DFT results

| formula | space group | case | experiment | theory | theoretical smallest direct gap [eV] |
|---|---|---|---|---|---|
| CdTe$_{5}$Zn$_{4}$ | I$\bar{4}$m2 | +1.5% equibiaxial strain in (001) | - | GGA-PBE | 0.830 |
| Ba$_{2}$NbO$_{6}$Sc | P4/mmm | - | - | r2SCAN+rVV10 | 0.983 |
| ZnCd2WN4 | Pc | +1.5% biaxial strain in the (001) plane, other dimensions held | - | GGA-PBE | 1.480 |
| GeSi2N4 | P21/m | -1.5% biaxial strain in the (001) plane | - | GGA-PBEsol | 3.826 |
| OSn | Cmc2$_{1}$ | - | OSn (P4/nmm): smallest direct gap 2.27 eV | HSE06@PBE | 2.396 |
| O$_{2}$PbSn | - | 2D sheet, +0.8% in-plane biaxial strain | - | GLLB-SC | 4.720 |
| CdMgO$_{3}$Zn | P3m1 | - | - | HSE06@PBE | 1.960 |
| K2PbSnO3 | C2 | +2% biaxial strain in the (001) plane, other dimensions held | - | GGA-PBEsol | 1.250 |
| w-AlN | - | at the lattice parameters of GaN | unstrained AlN (2H, P63mc): band gap 6.2 eV (300 K) | GGA-PBE | 3.544 |
| MoO$_{9}$W$_{2}$ | Cmmm | -2.25% equibiaxial strain in (001) | - | HSE06@PBE | 2.736 |
| O$_{2}$Ti | P4$_{2}$/mnm | at the lattice parameters of HfO$_{2}$ | unstrained O2Ti (rutile, P42/mnm): smallest direct gap 3.2 eV | PBEsol+U | 1.798 |
| Cd$_{3}$PbSeTe$_{4}$Zn | C222 | at the lattice parameters of Cd$_{3}$ZnHgSeTe$_{4}$ | - | HSE06@PBE | 1.351 |
| AuBr | - | 2D sheet | - | GGA-PBE | 2.082 |
| Na$_{2}$NbO$_{6}$V | Fm$\bar{3}$m | - | - | HSE06 hybrid DFT | 1.738 |
| ZrTiO4 | P4/nbm | - | ZrTiO4 (alloy, Pbcn): band gap 3.65 eV (diffuse reflectance at room temperature) | B3LYP | 4.819 |
| GaIn$_{2}$N$_{4}$Y | Pm | under uniaxial strain of +1% in the [001] direction | - | r2SCAN meta-GGA | 1.038 |